First-principles data

[DFT-LDA] Y2AgSi (Fm-3m): volume = 21.2 Å³/atom
[HSE06 hybrid DFT] BeHg3S4 (P-43m): volume = 22.4 Å³/atom
[HSE06 hybrid DFT] zinc-blende GaBi (F-43m): volume = 32.1 Å³/atom
[rVV10] 3R-MoSe2 (R3m): volume = 21.3 Å³/atom
[DFT (PBEsol)] V3AlC2 (P6_3/mmc, No. 194): volume = 10.7 Å³/atom
[GFN1-xTB (tight binding)] NbRu7 (Fmm2, No. 42): volume = 14.3 Å³/atom
[rigid-ion Morse (force field)] MgZn2O3 (I4/mmm), +2.25% biaxial strain in the (001) plane: volume = 9.5 Å³/atom
[DFT (PBEsol)] Cu2MnSbS4 (I-42m): volume = 19.8 Å³/atom
[AM05] Mo (Im-3m), -3% uniaxial strain along [001]: volume = 15.0 Å³/atom; vs experimental value: unstrained Mo (Im-3m): volume = 15.59 Å³/atom (diffraction)
[r2SCAN+rVV10] ZnTe (zinc telluride) (P-3m1, No. 164): volume = 28.3 Å³/atom; vs experimental value: ZnTe (F-43m): volume = 28.08 Å³/atom (diffraction)
[HSE12s] Ti6Zn2Al3In (I4mm): volume = 16.3 Å³/atom
[N12] Cd2Hg3Te5 (R3m, No. 160): volume = 35.1 Å³/atom
[DFT-LDA] Ag2SiSe2Te (Cmc2_1, No. 36): volume = 25.2 Å³/atom
[r2SCAN meta-GGA] CsInBr3 (Imm2, No. 44), ε_biax = -3% in the (001) plane: volume = 43.0 Å³/atom
[SOGGA] KTlPb2Br6 (R3, No. 146): volume = 37.0 Å³/atom
[PET-MAD-S 1.6 (machine-learned potential)] In3AlAs4 (R3m, No. 160): volume = 27.0 Å³/atom
[PET-MAD-S 1.6+D3(BJ) (machine-learned potential)] AgCuHgGeSe4 (I-4, No. 82), ε_biax = -1% in the (100) plane: volume = 24.3 Å³/atom
[PBEsol+D3] AlGa3O4F4 (P3m1, No. 156): volume = 11.5 Å³/atom
[DFT-LDA] ZnZr3Ti2 (P4/mmm): volume = 18.4 Å³/atom
[DFT-LDA] Hg2SeTe (P3m1, No. 156): volume = 31.0 Å³/atom
[r2SCAN meta-GGA] Ca5B3O9F (Cm), +0.75% uniaxial strain along [010]: volume = 12.6 Å³/atom; vs experimental value: unstrained Ca5B3O9F (Cm): volume = 12.59 Å³/atom (diffraction)
[r2SCAN meta-GGA] Ta2CO (P4/mmm): volume = 11.0 Å³/atom
[r2SCAN meta-GGA] Sn3SiO8 (P3, No. 143): volume = 21.5 Å³/atom
[HSE12s] W2AlC (P63/mmc), -1.5% biaxial strain in the (10-10) plane: volume = 12.8 Å³/atom